According to SevenNet-l3i5 (machine-learned potential), tetragonal LuMn$_4$Al$_8$ [I4/mmm, No. 139] (at 4 GPa) has an atomic volume of 14.3 A^3/atom.

At the r2SCAN level, cubic Cs3AlF6 [Fm-3m] (-0.5% uniaxial strain along [110]) shows a total (electronic + ionic) dielectric constant of 9.0.

According to LDA, tetragonal Mn$_2$CoNi [P4/mmm, No. 123] has an average DOS within approximately ±0.2 eV of the Fermi level of 1.216 states/eV per atom, an average band velocity magnitude at E$_F$ of 2.328 10⁵ m/s, a spin polarization near the Fermi level of 27.60 % and a highest spin magnetic moment among all atomic sites of 2.804 μ_B.

According to MS2, Sn3Si [P-4m2] (+0.8% uniaxial strain along [110]) has an atomic volume of 30.9 A^3/atom.

According to PBE, trigonal ScGaAl$_2$N$_4$ [P3m1, No. 156] (+1.5% biaxial strain in the (0001) plane, other dimensions held) has a theoretical E$_{gap}$ of 3.09 eV.

At the PET-OMat-S (machine-learned potential) level, Co4GeSi3 [P21] (+1% uniaxial strain along [001]) shows a strain energy E$_s$ of 0.896 meV per atom and a uniaxial stress σ (positive in tension) of 2.538 GPa.

According to LDA, thortveitite-type Mg$_2$P$_2$O$_7$ (remark: doubtful: it includes the strain energy of another functional's geometry) has a heat of formation of -2.76 eV/atom.

At the optB88-vdW level, hexagonal antiperovskite SbBa$_3$N shows an atomic volume of 33.3 A^3/atom.

According to WC, tetragonal CoCuAl$_4$ [P4/mmm, No. 123] (at 2.5 GPa) has an average DOS within approximately ±0.2 eV of the Fermi level of 0.501 states/eV per atom.

According to r2SCAN, monoclinic Zr$_2$CN [C2/m, No. 12] (+2.4% biaxial strain in the (001) plane) has an average DOS within approximately ±0.2 eV of the Fermi level of 0.255 states/eV per atom, a strain energy E$_s$ of 23.11 meV per atom and a mean in-plane stress σ$_∥$ (positive = tensile) of 11.84 GPa.

According to MACE-MPA-0 (machine-learned potential), hexagonal HfTiC$_2$ [P$\bar{6}$m2, No. 187] (remark: doubtful: it relaxed to a cell whose proportions differ from the given one's by over 8%) has a modulus of rigidity (Hill average) of 135.3 GPa, a modulus of elasticity (Hill average) of 339.4 GPa, a Poisson's ratio ν$_H$ in the Hill approximation of 0.254, a polycrystalline longitudinal sound velocity of 6.741 km s⁻¹, an aggregate shear-wave velocity V$_S$ of 3.871 km s⁻¹ and a θ$_D$^el of 567.0 K.

According to PBE, trigonal BaSb$_2$O$_6$ [P$\bar{3}$1m, No. 162] has a lowest zone-center optical phonon frequency (negative if imaginary) of 86.93 1/cm, a relative permittivity ε$_r$ (electronic contribution, averaged over directions) of 3.463 and an orientationally averaged refractive index in the long-wavelength limit of 1.861.

At the PBE level, Hg2BiBr [R3m] shows an atomic volume of 40.1 A^3/atom.

At the PBEsol level, LuCu2InO4 [P-3m1] shows an atomic volume of 14.2 A^3/atom.

At the PBE level, SnSiGe2 [P-4m2] (+3.6% uniaxial strain along [001]) shows an atomic volume of 26.2 A^3/atom.

According to PBEsol, cubic HfGeSi$_4$N$_8$ [F$\bar{4}$3m, No. 216] has an atomic volume of 9.4 A^3/atom.

At the WC level, a sheet of B$_2$PN (-1.5% biaxial strain in its plane) shows a theoretical minimum direct band gap of 1.608 eV.

At the PBE level, MoFeP2 [P-3m1] shows a density of 6.716 g/cm3, an average nearest-neighbor distance ⟨d$_{NN}$⟩ of 2.313 Å, a lattice parameter a of 3.271 Å, a lattice parameter c of 5.705 Å and a mean Fe-site bond distance (CN = 6) of 2.256 Å.

At the HSE06@PBE level, monoclinic Mg$_2$GeO$_2$Se$_2$ [Cm, No. 8] (-4.5% uniaxial strain along [010], other dimensions held) shows a theoretical minimum direct band gap of 1.491 eV.

According to MACE-MPA-0 (machine-learned potential), CdIn4As4O [R3m] has an atomic volume of 27.1 A^3/atom.

According to PET-OMat-S (machine-learned potential), hexagonal CoBi [P6$_3$/mmc, No. 194] has an incompressibility of 88 GPa.

According to PET-MAD-S 1.6 (machine-learned potential), NiAs-type MoN [P6$_3$/mmc, No. 194] (-0.75% uniaxial strain along [1-100]) has an atomic volume of 10.0 A^3/atom. Experiment gives unstrained MoN (P63mc) a volume of 10.01 Å³/atom (diffraction).

At the PW91 level, ZrTa2WC4 [Cmmm] (+3% biaxial strain in the (010) plane, other dimensions held) shows an average DOS within approximately ±0.2 eV of the Fermi level of 0.337 states/eV per atom.

According to r2SCAN+D3(BJ)-ATM, triclinic TaNbS$_5$ [P1, No. 1] has a heat of formation of -0.93 eV/atom.